Simulation summary

At the LDA level, antiperovskite Mn3GaC (on the lattice of Mn3AlC) shows a DOS near EF (about ±0.2 eV) of 0.783 states/eV per atom, a degree of spin polarisation around EF of -39.56 % and a largest on-site spin moment of 1.472 μ_B. In experiments on unstrained Mn3GaC (Pm-3m), the ordered moment is 1.54 μB (powder, for Mn, 150 K, neutron diffraction).

According to PBE+D3, NaPSeTe (P3m1, no. 156) (at 1.5 GPa) has a mean atomic volume of 30 Å3/atom.

At the SevenNet-l3i5 (machine-learned potential) level, SrSc2TiO6 (R32, no. 155) (remark: without LO-TO splitting) shows a top zone-centre optical mode of 726 1/cm.

At the r2SCAN level, AuAg2Cu2In7 (P2) (-1% biaxial strain in the (001) plane) (remark: doubtful) shows an E_strained − E_unstrained of 1.453 meV atom⁻¹.